Computed values

[r2SCAN] ScTeS (space group P-1, No. 2): volume = 26.3 Å3/atom
[r2SCAN] Fe2CoAs2P4 (space group P-1, No. 2): volume = 13.5 Å3/atom
[r2SCAN] SiO2 (space group C2/m): volume = 11.6 Å3/atom [measured: SiO2 (P3221): volume = 13.03 Å³/atom (diffraction)]
[r2SCANh] K7NaNb8O16F16 (space group P1, No. 1): volume = 15.2 Å3/atom
[rev-vdW-DF2] Y3AlN2 (space group P6_3/mmc, No. 194): volume = 18.3 Å3/atom
[r2SCAN] PdBe2 (space group P6_3/mmc, No. 194): volume = 10.0 Å3/atom
[r2SCAN] Ba5CaP3 (space group P31m, No. 157): volume = 48.7 Å3/atom
[r2SCAN] Ca2Zr7O16 (space group P1, No. 1): volume = 12.3 Å3/atom
[r2SCAN+U] La3Ga3Cr2O12 (space group Ia-3d, No. 230): volume = 12.7 Å3/atom
[r2SCAN] LuY2Au6 (space group I4/mmm, No. 139): volume = 20.5 Å3/atom
[r2SCAN] ScZr4Si3 (space group I4/mcm, No. 140): volume = 19.2 Å3/atom
[r2SCAN+rVV10] ordered Sn0.5Ge0.5Te (space group P2_1/m, No. 11): volume = 30.4 Å3/atom
[r2SCAN+U] MnSnGeO5 (space group Pnma, No. 62): volume = 12.9 Å3/atom
[r2SCAN+U] Li3CrF6 (space group P21/c): volume = 9.6 Å3/atom
[r2SCAN+U] K2Ti4O9 (space group C2/m): volume = 13.4 Å3/atom
[r2SCAN+rVV10] AuSbTe (space group P2_12_12_1, No. 19): volume = 28.3 Å3/atom